Computed values

r²SCAN run on Ga8CoY2 [P4/mmm], +1% uniaxial strain along [001] finished: average volume per atom = 17.8 Å³ per atom
DFT-LDA run on CsCl-type AuCs finished: average volume per atom = 32.0 Å³ per atom [expt.: volume 38.60 Å³/atom (293 K, diffraction)]
PET-OMat-S (machine-learned potential) run on HfMoP2 [P-3m1], +3.6% uniaxial strain along [11-20] finished: average volume per atom = 16.4 Å³ per atom
PET-OMAD-S (machine-learned potential) run on VTaS5 [P2/m] finished: average volume per atom = 20.1 Å³ per atom
GGA-PBE run on ZrSnCa2O6 [Fm-3m] finished: average volume per atom = 13.8 Å³ per atom
r²SCAN run on HgMg2S2Se [Cm] finished: average volume per atom = 24.9 Å³ per atom
PET-OMAD-S (machine-learned potential) run on CuPt7 [Fm-3m] finished: average volume per atom = 14.6 Å³ per atom [expt.: volume 14.77 Å³/atom (diffraction)]
GGA-PBEsol run on Ga7PAs6 [R3] finished: average volume per atom = 22.3 Å³ per atom
PET-MAD-S 1.6 (machine-learned potential) run on ordered CdSe0.25Te0.75 [R-3m] finished: average volume per atom = 26.9 Å³ per atom
PET-OMat-S (machine-learned potential) run on Mn3Co4Fe7 [P4/mmm] finished: average volume per atom = 11.3 Å³ per atom
PBEsol+D3(BJ)-ATM run on rock-salt MgS [Fm-3m], at 2.5 GPa finished: average volume per atom = 16.4 Å³ per atom [expt.: MgS (Fm-3m) at ambient pressure: volume 17.61 Å³/atom (diffraction)]
WC run on NaAgAs [P63/mmc] finished: average volume per atom = 19.2 Å³ per atom